Calculated properties

CF4 (tetrafluoromethane) (C2/c, #15) | r2SCAN+rVV10 (remark: doubtful) | hole effective mass mh* harmonically averaged over directions 8.376 mₑ
Ga5CoSc (P4/mmm, #123) | BEEF-vdW | density of states N(E) averaged over approximately EF ± 0.2 eV 0.311 states/eV per atom
BeCdHgSe3 (Cm) | B3LYP | calculated band-gap energy 1.8 eV
Ba3SiN3 (R-3) | HSE | D_calc 5.159 g/cm3 | mean nearest-neighbour (NN) spacing 2.165 Å | lattice parameter a 10.06 Å | c 10.61 Å | Ba-site bond length averaged over the 5 nearest neighbours 2.876 Å
Sr4AuAg3 (Pmm2) | vdW-DF2 | atomic volume 33 Å^3/atom
Sn4Co (P4/nbm, #125) | HISS | atomic volume 22 Å^3/atom
BiRbCs2F6 (Fm-3m, #225) | BLYP | atomic volume 25 Å^3/atom; vs experiment: volume 22.96 Å³/atom (diffraction)
B2 IrHf | r²SCAN | atomic volume 17 Å^3/atom
ZnHg2MgTe4 (Pmm2, #25) | r²SCAN (remark: doubtful: two programs disagree under PBEsol) | atomic volume 33 Å^3/atom
HfIn2Se3 (P2_1/m, #11) | rev-vdW-DF2 | lattice parameter a 8.146 Å | unit cell dimension b 3.838 Å | c 10.57 Å | D_calc 6.545 g/cm3 | mean nearest-neighbour (NN) spacing 2.773 Å | β (conventional cell) 97.97 degrees
GeS (germanium monosulfide) (Imma, #74), external pressure of 3 GPa | vdW-DF-cx | atomic volume 24 Å^3/atom; vs experiment: GeS (Pnma) at ambient pressure: volume 20.48 Å³/atom (diffraction)
Ag2Co4MoTi (P-4m2, #115) | r²SCAN | density of states N(E) averaged over approximately EF ± 0.2 eV 0.544 states/eV per atom